Formula & Symmetry & System & Theory & Atomic volume [Å3/atom] & lab value \\
\hline
rhombohedral NaAlPb2O6 & No. 146 & - & MACE-MPA-0 (machine-learned potential) & 12.8 & - \\
cubic ScPdAuZn & No. 216 & - & r²SCAN & 16.5 & - \\
rhombohedral boron monoselenide (BSe) & No. 166 & under 1.5 GPa & r2SCAN+D3(BJ) & 15.6 & - \\
trigonal Au5Cu & No. 164 & - & r2SCAN+SOC & 16.5 & - \\
rhombohedral VGaF6 & No. 148 & +2.25% equibiaxial strain in (0001) & HSE12s & 13.2 & - \\
B3PAsSb & P3m1 & -1.5% biaxial strain in the (0001) plane & PET-MAD-S 1.6 (machine-learned potential) & 14.0 & - \\
monoclinic Cs2OsO2F4 & No. 12 & [001] axis strained uniaxially by -1.2% & SevenNet-l3i5 (machine-learned potential) & 19.9 & - \\
tetragonal KRbRuSe2Cl4 & No. 119 & - & SCAN+rVV10 & 25.5 & - \\
trigonal RbLiCdF6 & No. 149 & - & LDA+U & 15.4 & - \\
hexagonal Al4SiC4 & - & [11-20] axis strained uniaxially by +0.75% & PBEsol & 11.3 & unstrained Al4SiC4 (P63mc): volume 11.20 Å³/atom (298 K, diffraction) \\
LiCdP & R-3m & - & PET-OMAD-S+D3(BJ) (machine-learned potential) & 17.7 & - \\
perovskite barium tin oxide & - & - & vdW-DF-C09 & 14.3 & volume 13.87 Å³/atom (diffraction) \\